crystal & symmetry & functional & atomic volume [Å^3/atom] & experiment \\
\hline
Hf3SiO8 & Immm, #71 & SevenNet-l3i5 (machine-learned potential) & 11.5 & - \\
BaGaBi & P3m1 & PET-MAD-S 1.6 (machine-learned potential) & 34.1 & - \\
SrRuNiO6 & P312, #149 & SevenNet-l3i5 (machine-learned potential) & 13.0 & - \\
FePtNi2 & Pm & EAM (force field) & 11.6 & - \\
Zr2Ti2Se5S3 & Cm, #8 & rev-vdW-DF2 & 22.5 & - \\
CaTa2O6 & C2/m & DFT (r2SCAN) & 13.8 & CaTa2O6 (Pnma): volume 12.41 Å³/atom (diffraction) \\
SnNi2Se3 & P-3m1, #164 & MACE-MPA-0 (machine-learned potential) & 19.4 & - \\
Ca4GeTe5 & I4, #79 & DFT (r2SCAN) & 31.9 & - \\
NbMo2Se6 & Cm & GFN1-xTB (tight binding) & 18.7 & - \\
Sc2RhPd & Immm & DFT-PBEsol & 16.8 & - \\
Mg2Rh3In & Cmmm, #65 & DFT (r2SCAN) & 15.3 & - \\
Ta14SiGe & Cmmm & PET-OMat-S (machine-learned potential) & 17.8 & - \\
SrP2 & P21/c, #14 & DFT (r2SCAN) & 24.5 & - \\
In2S5 & C2/m, #12 & rev-vdW-DF2 & 23.5 & - \\
delta-VN & - & DFT-PBEsol & 8.5 & volume 8.77 Å³/atom (diffraction) \\
PdNi2Sn4 & C2/m & PET-MAD-S 1.6 (machine-learned potential) & 18.8 & - \\